NdNiCl [P$\bar{3}$m1] by HSE06 hybrid DFT (remark: 4f levels left out) => calculated bandgap 0.50 eV
cadmium diarsenide (CdAs$_2$) [Pna2$_1$] by HSE06 hybrid DFT => calculated bandgap 1.66 eV; vs experiment: CdAs2 (I4122): band gap 1.0 eV (298 K)
ZrSnO$_4$ [Cmmm] by DD-RSH-CAM with spin-orbit coupling => calculated bandgap 5.15 eV
TaSbO4 [Pnna] by HSE06 hybrid DFT => calculated bandgap 4.18 eV; vs experiment: TaSbO4 (Pna21): band gap 3.7 eV (powder, diffuse reflectance)
Mg$_3$Nb$_2$O$_8$ [Cmce] by PBE0 => calculated bandgap 7.03 eV
cotunnite-type barium diiodide by HSE06 hybrid DFT => calculated bandgap 4.16 eV
MgZn$_3$Se$_4$ [I$\bar{4}$2m] by HSEsol => calculated bandgap 2.62 eV
Ca3Lu4O9 [R3] by HSE06 hybrid DFT => calculated bandgap 5.38 eV
ZrGeTe$_4$ [Cmc2$_1$] by rev-vdW-DF2 => calculated bandgap 0.19 eV; vs experiment: optical gap 0.5 eV (roughly, an indirect gap, at room temperature, from a Tauc plot, on bulk flakes)
BaSbO$_2$Cl [Cmcm] by HSE06 hybrid DFT => calculated bandgap 4.02 eV
Fe$_3$InGe$_2$ [P6/mmm] by r2SCAN meta-GGA => calculated bandgap 0.00 eV
rhombohedral elemental antimony [R$\bar{3}$m] by r2SCAN+D4 => calculated bandgap 0.00 eV; vs experiment: Sb (amorphous): band gap 0.1 eV